First-principles data

## tetragonal CdMoTeO6 (space group P-42_1m, No. 113), geometry from r2SCAN plus rVV10 nonlocal correlation
LAK results
computed minimum vertical gap between the valence and conduction bands: 3.58 eV
experiment: band gap = 3.59 eV (tetragonal)

## zero-dimensional perovskite Cs4PbBr6, geometry from r2SCAN plus rVV10 nonlocal correlation
G₀W₀@r2SCAN, plus r2SCAN's shift by spin-orbit coupling results
computed minimum vertical gap between the valence and conduction bands: 5.40 eV
experiment: optical gap = 3.9 eV (Pb2+ A-band transition energy)

## orthorhombic CsYZnSe3 (space group Cmcm, No. 63), geometry from r2SCAN plus rVV10 nonlocal correlation
HSE06 with spin-orbit coupling results
computed minimum vertical gap between the valence and conduction bands: 3.02 eV
experiment: optical gap = 2.29 eV (orthorhombic, (001) face)

## orthorhombic RuGa2 (space group Fddd, No. 70)
r2SCAN+D4 results
computed minimum vertical gap between the valence and conduction bands: 1.15 eV

## monoclinic KBaB5O9 (space group P2_1/c, No. 14), structure from r2SCAN relaxation
DD-r2SCANH with spin-orbit coupling results
computed minimum vertical gap between the valence and conduction bands: 9.10 eV

## monoclinic CuO (space group C2/c)
r2SCAN0 results
computed minimum vertical gap between the valence and conduction bands: 4.54 eV

## orthorhombic Tl2Cu2SnS4 (space group Ibam, No. 72), structure from r2SCAN relaxation
DFT-HSE06 results
computed minimum vertical gap between the valence and conduction bands: 1.55 eV

## hexagonal La2O2S (space group P-3m1, No. 164)
rev-vdW-DF2 results
computed minimum vertical gap between the valence and conduction bands: 3.10 eV